{"compound": "ordered Mg0.6Hg0.4Te", "space_group": "R3m", "system": "under 2 GPa pressure", "method": "HSE06", "calculated minimum vertical band gap [eV]": 1.328}
{"compound": "Mg2In2IBr3Cl2", "space_group": "Fmmm", "method": "MACE-MPA-0 (machine-learned potential)", "Debye temperature (elastic) [K]": 200.7}
{"compound": "titanite-type CaGe2O5", "space_group": "C2/c", "system": "-3% [010] uniaxial strain", "method": "PBEsol", "low-frequency dielectric constant": 12.0, "measured": "unstrained CaGe2O5 (phase not stated): static permittivity = 10.9 (ceramic, at 10 GHz)"}
{"compound": "intermetallic Li3Tl", "space_group": "Fm-3m", "system": "(111) biaxial strain, ε = +1%", "method": "HSE06", "minimum optical phonon frequency ω_min at the Γ point (imaginary modes negative) [1/cm]": 176.9}
{"compound": "tetragonal zircon BiVO4", "system": "(001) biaxial strain, ε = -1.6%", "method": "revTPSS", "calculated energy band gap [eV]": 2.37}
{"compound": "Mg2Co3Ga", "space_group": "R-3m", "system": "-1% biaxial strain in the (0001) plane", "method": "HSE06", "net spin moment [μB per atom]": 0.98}
{"compound": "intermetallic MgTaNi2", "space_group": "P4/mmm", "method": "TPSS", "mean atomic volume [Å³/atom]": 14.8}
{"compound": "LuAlTa2O8", "space_group": "Cmmm", "method": "PBEsol", "speed of sound (shear waves, polycrystal) [km s⁻¹]": 3.427, "Debye temperature (elastic) [K]": 504.2}
{"compound": "Hf2TiSSe5", "space_group": "Cm", "system": "at 6 GPa", "method": "r2SCAN+D3(BJ)-ATM", "mean atomic volume [Å³/atom]": 21.1}
{"compound": "Li2SiSSe2", "space_group": "Imm2", "system": "constrained to the Li2GeSSe2 lattice", "method": "PBEsol", "calculated minimum vertical band gap [eV]": 0.413}
{"compound": "hcp Mg", "system": "-1.2% [11-20] uniaxial strain", "method": "WC", "calculated energy band gap [eV]": 0.00, "measured": "unstrained Mg (P63/mmc): band gap = 0 eV (a metal, no gap)"}
{"compound": "ZrScRh10", "space_group": "C2/m", "system": "-1.5% uniaxial strain along [100]", "method": "HISS", "electronic DOS in a window of about ±0.4 eV centered on the Fermi energy [states/eV per atom]": 0.648, "strain energy [meV/atom]": 2.159, "uniaxial stress σ (positive in tension) [GPa]": -3.368}
{"compound": "TiTaGe (titanium tantalum germanide)", "space_group": "Pmmn", "method": "r2SCAN", "electronic DOS in a window of about ±0.2 eV centered on the Fermi energy [states/eV per atom]": 0.617}
{"compound": "YSeF", "space_group": "C2/m", "method": "r2SCAN+D3(BJ)-ATM", "mean atomic volume [Å³/atom]": 21.0, "measured": "YSeF (Pnma): volume = 21.28 Å³/atom (diffraction)"}
{"compound": "Sr4Ca2P3At3", "space_group": "C2/m", "method": "PBEsol", "mh* (harmonic average over directions) [mₑ]": 0.544, "VRH shear modulus G [GPa]": 19.37, "Hill-averaged Young's modulus [GPa]": 48.38, "highest zone-center phonon frequency of the computed cell [1/cm]": 253.3, "mixing enthalpy with respect to R-3m Sr2PAt and R-3m Ca2PAt [meV/atom]": 5.335, "Poisson's ratio from the Hill-averaged bulk and shear moduli": 0.249}
{"compound": "intermetallic BaIn2Ga2", "space_group": "I4/mmm", "system": "under 2 GPa pressure", "method": "PBEsol", "remark": "without LO-TO splitting", "highest Γ-point phonon frequency [1/cm]": 229}